Calculated properties

compound & symmetry & system & method & remark & result & measured \\
\hline
Sr$_{8}$Al$_{12}$SbO$_{24}$I(311) surface & P$\bar{4}$3m & - & r²SCAN & may be polar & E$_{surf}$ 1.32 J/m² & - \\
MgNiPt$_{4}$Zn$_{4}$ & P2$_{1}$/m & - & r²SCAN & - & mass density 13.40 g/cm^3; energy above the convex hull of competing phases 22 meV per atom; cohesive energy 4.10 eV/atom; total density of states (TDOS) at E$_{F}$ 0.24 per eV per atom & - \\
Cu3SeCl2 & Imm2 & - & r²SCAN & - & bulk modulus K 55 GPa & - \\
BiMoO$_{4}$Cl & Pca2$_{1}$ & - & HSE & - & theoretical energy band gap 3.25 eV & - \\
Na$_{3}$GeTeSe$_{2}$ & P2$_{1}$/c & - & r²SCAN+rVV10 & - & V/N 26.6 Å3/atom & - \\
K5Bi4InTeS9 & R3m & - & r²SCAN+rVV10 & - & magnetic moment 0.00 μB/atom & - \\
brannerite-type MgV2O6 & C2/m & ion: O, by: vacancy, directions: 1 & a learned potential (on structures that it relaxed and DFT didn't) & - & E$_{m}$(V_O) along the lowest-barrier path (MLIP) 1.02 eV & - \\
Sc10C3O8 & R-3m & - & r²SCAN & - & theoretical energy band gap 0.00 eV & - \\
CaBi2O6 & P321 & (10-10) surface, on: anion & r²SCAN & - & ΔE_H* (anion site) -2.07 eV & - \\
Cr$_{8}$Mn & I4/mmm & - & GGA-PBEsol & - & theoretical energy band gap 0.00 eV & - \\
SnGeSi$_{2}$H$_{4}$ & Pm & - & r²SCAN & - & mass density 2.70 g/cm^3; energy above the convex hull of competing phases 138 meV per atom; cohesive energy 3.09 eV/atom & - \\
CuSc$_{3}$SiS$_{7}$(11$\bar{2}$1) surface & P6$_{3}$ & - & r²SCAN & perhaps lowered by a distortion & E$_{surf}$ 0.65 J/m² & - \\
Na$_{7}$O$_{2}$(PO$_{4}$) & Cm & (021) surface plane & GGA-PBEsol & - & E$_{surf}$ 0.48 J/m² & - \\
Mg$_{2}$ZnS$_{3}$ & Cc & - & HSE & - & theoretical energy band gap 4.16 eV & - \\
SrNd$_{2}$O$_{4}$(001) surface & Pnma & - & r²SCAN & - & E$_{surf}$ 0.81 J/m² & - \\
SnSb$_{6}$ & R$\bar{3}$m & - & r²SCAN+rVV10 & - & magnetic moment 0.00 μB/atom & - \\
Nb2WC3 & P-62m & - & r²SCAN & the magnetic order is undecided & highest magnetic moment on any atom 0.09 Bohr magnetons; spontaneous magnetization 0.10 T; abs(P(E$_{F}$)) 10 %; E(lowest non-FM order) − E(FM) 1 meV per magnetic atom & - \\
ZrCoGaAl$_{4}$(112) surface & P4/mmm & spin polarization neglected & r²SCAN & - & E$_{surf}$ 1.51 J/m² & - \\
AuScS$_{2}$ & R$\bar{3}$m & - & HSE & - & theoretical energy band gap 2.15 eV & - \\
EuMg$_{8}$Hg$_{23}$Te$_{32}$ & P$\bar{4}$2m & - & r²SCAN+rVV10 & the magnetic order is undecided & highest magnetic moment on any atom 6.85 Bohr magnetons; spontaneous magnetization 0.04 T; E(lowest non-FM order) − E(FM) 2 meV per magnetic atom & - \\
lanthanum monosilicide & Cmcm & - & r²SCAN+rVV10 & - & V/N 25.7 Å3/atom & LaSi (Pnma): volume 25.16 Å³/atom (diffraction) \\
Sr$_{7}$H$_{12}$F$_{2}$ & P$\bar{6}$ & - & r²SCAN & - & V/N 14.7 Å3/atom & - \\
orthorhombic Sr2Ge & Pnma & (001) surface & r²SCAN & - & E$_{surf}$ 0.57 J/m² & - \\
V$_{2}$W$_{8}$Mo$_{2}$O$_{35}$ & P$\bar{1}$ & - & r²SCAN+rVV10 & - & modulus of rigidity 60 GPa; Young's modulus 153 GPa & - \\